DFT results

Formula & Symmetry & Case & measured & Method & Remark & Result \\
\hline
NaZn4As3 & R-3m, No. 166 & - & - & DFT-HSE06 & - & calculated lowest direct band-gap energy E_dir 0.825 eV \\
Nb3Au & Pm-3n, No. 223 & uniaxial [001] strain of +1.5% & unstrained Nb3Au (Pm-3n): band gap 0 eV (a metal, no gap) & rMS-RPBEl & - & calculated bandgap energy 0.00 eV \\
C4H8N2O2Se & P-1, No. 2 & - & - & r2SCAN+D3(BJ) & - & V/N 9.6 Å³/atom \\
Cs2LiInCl6 & Fm-3m & on the lattice of Cs2LiFeCl6 & - & DFT-PBEsol & doubtful & directional harmonic mean hole mass ⟨1/mh*⟩⁻¹ 1.190 mₑ \\
Cd3HgSTe3 & R3m, No. 160 & - & - & MACE-MPA-0 (machine-learned potential) & - & V/N 27.1 Å³/atom \\
C3H7PO2 & P-1, No. 2 & - & - & r2SCAN+D3(BJ) & - & V/N 10.2 Å³/atom \\
InGaAl3Sb5 & R3m & -3% biaxial strain in the (0001) plane & - & DFT-HSE06 & - & calculated lowest direct band-gap energy E_dir 1.116 eV \\
Hf4ZrMn5 & P4/mmm, No. 123 & ferromagnetic (100) planes stacked antiferromagnetically & - & DFT-PBEsol & - & highest spin moment of any atom 0.348 μB \\
Na2PdF3Cl & Amm2, No. 38 & - & - & DFT-PBEsol & - & E_f -1.84 eV/atom \\
FePtNi2 & P4/mmm & - & - & DFT-PBEsol & without LO-TO splitting & highest Γ-point phonon frequency 247 cm^-1 \\
InAl4As4Sb & I-4m2, No. 119 & lattice parameters set to GaAl4As4Sb values & - & DFT-r2SCAN & - & calculated lowest direct band-gap energy E_dir 1.387 eV \\
NbW3Se6Te2 & P3m1 & - & - & r2SCAN+D3(BJ) & - & crystal density 8.620 g/cm³; average distance from each atom to its closest neighbor 2.581 Å; cell length a 3.395 Å; cell length c 26.50 Å; average of the 6 shortest interatomic distances from the W site 2.600 Å \\